## LuSi2NbO8 (space group I-4m2, no. 119)
GGA-PBEsol results
computed minimum vertical band gap: 2.957 eV

## tin lead silicide Sn3Pb2Si3 (space group P3m1, no. 156), (10-10) biaxial strain, ε = +1%
r²SCAN results
remark: doubtful: differences from other cells or methods may come from unequal k-meshes, smearings or other settings
frequency of the lowest Γ-point optical mode (negative values denote imaginary frequencies): 31.65 cm⁻¹

## Al2O3 (space group P63/mmc), at 12 GPa
r²SCAN results
remark: without LO-TO splitting
ω_max(Γ): 929 cm⁻¹
experiment: Al2O3 (corundum, R-3c) at ambient pressure: highest zone-centre phonon = 751 cm⁻¹ (ceramic, Raman backscattering)

## In4AlAs4Sb (space group R3m, no. 160), +0.75% shear, axes [1-100] and [11-20]
r²SCAN results
frequency of the lowest Γ-point optical mode (negative values denote imaginary frequencies): 32.23 cm⁻¹

## 1T-VSe2 (space group P-3m1), -2% uniaxial strain along [0001]
rVV10 results
electronic DOS in a window of about ±0.2 eV centered on the Fermi energy: 0.562 states/eV per atom
average band velocity magnitude at E_F: 2.621 10⁵ m/s
spin polarization P close to the Fermi level: 14.36 %
max. atomic spin moment m_s: 0.870 μB
strain energy per atom: 1.010 meV atom⁻¹
uniaxial stress σ (positive in tension): -0.827 GPa

## InAl2As2P (space group P3m1)
PBEsol+D3 results
V/N: 23.6 Å3/atom

## W3VSi2C6 (space group P3m1, no. 156), under an applied pressure of 2.5 GPa
r2SCAN+SOC results
V/N: 11.6 Å3/atom

## Mo5Pt3 intermetallic (space group Cmmm, no. 65)
GGA-PBEsol results
elastic Debye temperature θ_D: 414.7 K